- HfZr₂VO₈ (P4̄m2, No. 115): PBEsol largest spin moment on one atom 1.052 μB
- Cr₂OSI₂ (Pmm2, No. 25), at 3 GPa: LDA largest spin moment on one atom 2.588 μB
- MnCr₂S₄ (manganese thiochromite) (C2/m, No. 12), -1.2% uniaxial strain along [010]: revTPSS largest spin moment on one atom 3.808 μB [observed: unstrained MnCr2S4 (Fd-3m): ordered moment = 4.7 μB (powder, for Mn, 4.2 K, neutron diffraction)]
- thortveitite-type manganese pyrovanadate, +3% biaxial strain in the (100) plane, other dimensions held: PBE+U largest spin moment on one atom 4.695 μB, energy relative to the unstrained cell 15.34 meV/atom, mean in-plane stress, positive in tension 5.781 GPa [observed: unstrained Mn2V2O7 (alpha, triclinic, P-1): ordered moment = 5.19 μB (single crystal, for Mn, 4 K, single-crystal neutron diffraction refinement)]
- Ta₇Co₆C₈ (P6/m, No. 175): PBE largest spin moment on one atom 0.000 μB
- Zr2WTiO8 (Pm): LDA+U largest spin moment on one atom 0.000 μB
- Cr₂AlF₉ (Cmcm, No. 63): PBE+U largest spin moment on one atom 2.890 μB
- Au₄MnWO₆ (P1̄, No. 2): PBE+U largest spin moment on one atom 3.160 μB
- BiMn₂ScO₆ (R3, No. 146): r2SCAN largest spin moment on one atom 4.102 μB
- Fe (Fm-3m), spins alternating (001) planes: PBE (remark: doubtful) largest spin moment on one atom 1.621 μB [observed: Fe (γ (fcc)): ordered moment = 0.7 μB (for Fe, precipitates in fcc copper, 1.5-4.6 K, neutron diffraction)]
- Hf₃Co₂Cu₂Sn₄ (C2/m, No. 12): PBE largest spin moment on one atom 0.340 μB
- RbMn2F6 (Imma): PBE+U largest spin moment on one atom 4.590 μB
- NaFeAsO4 (Pnma): PBEsol+U (remark: not the ground state) largest spin moment on one atom 3.715 μB
- Ni₄Hf₄Ge₇ (I4/mmm, No. 139): PBE largest spin moment on one atom 0.000 μB
- Ba6Gd2Al4O15 (C2): PBE+U largest spin moment on one atom 6.840 μB
- CsNi2As6O18 (Cm): r2SCAN largest spin moment on one atom 1.920 μB
- CsNa₂CoF₅ (P4/mbm, No. 127): PBE+U largest spin moment on one atom 2.730 μB
- CrCoO3 (R3c): vdW-DF-cx (remark: not the ground state) largest spin moment on one atom 2.450 μB
- monoclinic copper(II) fluoride (P2₁/c, No. 14): PBE (remark: not the ground state) largest spin moment on one atom 0.723 μB [observed: ordered moment = 0.75 μB (monoclinic distorted rutile, for Cu, neutron powder diffraction)]
- H₂NiO₂ (P3̄m1, No. 164), +1.5% biaxial strain in the (0001) plane, other dimensions held: r²SCAN+rVV10 largest spin moment on one atom 1.691 μB, energy relative to the unstrained cell 2.393 meV/atom, mean in-plane stress, positive in tension 3.948 GPa [observed: unstrained H2NiO2 (beta, brucite type, P-3m1): ordered moment = 2 μB (powder, for Ni, neutron diffraction)]
- rutile NiF2 (P42/mnm): PBE largest spin moment on one atom 1.616 μB [observed: ordered moment = 2 μB (rutile, for Ni)]
- Cr₆Fe₁₆Si₇ (Fm3̄m, No. 225): PBE largest spin moment on one atom 1.850 μB
- Na₃Tl₃CoO₄ (P6₃mc, No. 186): r2SCAN largest spin moment on one atom 2.510 μB
- WHfV₂O₈ (Cmmm, No. 65), on the lattice of WTiV2O8: LDA largest spin moment on one atom 1.010 μB
- CdCl2-type nickel chloride: PBEsol largest spin moment on one atom 1.453 μB [observed: ordered moment = 2.11 μB (CdCl2 type, for Ni)]
- α-ferric oxide: LDA+U (remark: doubtful: the run may have ended in a false, metastable or unconverged electronic or spin state) largest spin moment on one atom 4.111 μB [observed: ordered moment = 5 μB (α, corundum, for Fe, approximate, neutron diffraction)]
- LaVNbO₆ (C2, No. 5): r2SCAN largest spin moment on one atom 0.980 μB
- AgMnF₃ (R3̄, No. 148): PBE+U largest spin moment on one atom 4.670 μB
- RbZnMnF₆ (Imma, No. 74): PBE+U largest spin moment on one atom 3.820 μB
- Pt₃NiO₄ (R3̄, No. 148): r2SCAN largest spin moment on one atom 1.590 μB
- V7ZnO12 (P-1): r2SCAN largest spin moment on one atom 1.850 μB
- NiNb2O6 (P42/mnm): PBEsol largest spin moment on one atom 1.507 μB